formula & space group & method & remark & calculated band-gap energy [eV] & experiment \\
\hline
monoclinic LiOH·H$_{2}$O & C2/m & HSE06 & - & 6.80 & - \\
tetragonal CsScGeSe$_{4}$ & I$\bar{4}$ & HSE06 & - & 3.15 & - \\
Y₂ZrGeSe₆ & No. 13 & HSE06+D3 & - & 0.93 & - \\
rhombohedral NiIn$_{2}$Te$_{4}$ & R$\bar{3}$m & HSE06 & - & 1.20 & - \\
BaSi6N8 & Imm2 & HSE06 & - & 4.52 & - \\
FeMo3S8 & Pm & r²SCAN & - & 0.00 & - \\
YBiFeMoO7 & Cc & HSE06 & - & 0.91 & - \\
orthorhombic Y$_{2}$SnSe$_{4}$ & Cmc2$_{1}$ & HSE06 & - & 1.68 & - \\
NiAs-type magnesium selenide & - & DD-RSH-CAM with spin-orbit coupling & - & 1.42 & MgSe (zinc blende, F-43m): band gap 4.05 eV (300 K) \\
monoclinic CoScZrO$_{5}$ & P2$_{1}$ & r2SCAN+U & - & 1.88 & - \\
Ag22Cd14Zn8S9 & Amm2 & HSE06 & - & 0.00 & - \\
triclinic Zr$_{3}$Sb$_{2}$O$_{10}$ & P$\bar{1}$ & HSE06 & - & 4.35 & - \\
rhombohedral MoCrB$_{4}$ & R$\bar{3}$m & r²SCAN & - & 0.00 & - \\
Zn2Ni2O3(O2) & P63/mmc & r2SCAN+U & - & 1.73 & - \\
hexagonal boron nitride (BN) & P6$_{3}$/mmc & GW (G0W0@r2SCAN) & - & 5.72 & band gap 5.96 eV (hexagonal, indirect) \\
CdAuS2 & C2/m & HSE06 & - & 0.98 & - \\
monoclinic copper tungstate (CuWO$_{4}$) & P2/c & r2SCAN+U & - & 1.61 & CuWO4 (triclinic, wolframite-related, P-1): band gap 2.3 eV (300 K, optical absorption) \\
orthorhombic ZnIrMoS$_{4}$ & Imm2 & r²SCAN & - & 0.64 & - \\
monoclinic AgIn(SeO$_{4}$)$_{2}$ & C2/m & r²SCAN & - & 1.50 & - \\
rhombohedral KBiScOsO$_{6}$ & R3 & HSE06 & - & 1.84 & - \\
monoclinic Tl$_{2}$MoO$_{6}$ & P2$_{1}$/c & r²SCAN & - & 1.64 & - \\
tetragonal lithium metaborate (LiBO$_{2}$) & P4$_{1}$2$_{1}$2 & GW (G0W0@r2SCAN) & - & 11.20 & LiBO2 (P21/c): optical gap 7.56 eV (vacuum-UV transmission cutoff) \\
rhombohedral Rb$_{6}$Sr$_{6}$Lu$_{6}$Ag$_{2}$SnTe$_{7}$O$_{42}$ & R$\bar{3}$ & HSE06 & - & 3.31 & - \\
tetragonal ZnHfRuO$_{6}$ & P$\bar{4}$2$_{1}$m & r²SCAN & - & 0.00 & - \\
orthorhombic Ag$_{3}$InGeO$_{5}$ & Cmcm & r²SCAN & - & 0.00 & - \\
orthorhombic potassium metasilicate (K$_{2}$SiO$_{3}$) & Cmcm & HSE06 & - & 5.57 & - \\
orthorhombic Tm$_{3}$ScS$_{6}$ & F222 & GW (G0W0@r2SCAN) & 4f levels left out & 3.13 & - \\
monoclinic HfGeF$_{8}$ & C2/c & r2SCAN+rVV10 & - & 5.82 & - \\
cubic tribarium tungstate (Ba$_{3}$WO$_{6}$) & Fm$\bar{3}$m & HSE06 & - & 4.09 & - \\
hexagonal La$_{5}$RuSn$_{3}$ & P6$_{3}$/mcm & r²SCAN & - & 0.00 & - \\
hexagonal scandium fluoride (ScF$_{3}$) & P6$_{3}$22 & r²SCAN & - & 7.25 & - \\
hexagonal antimony tetroxide (SbO$_{2}$) & P$\bar{6}$m2 & G0W0 with spin-orbit coupling & - & 3.06 & SbO2 (phase not stated): optical gap 2.95 eV (UV spectroscopy) \\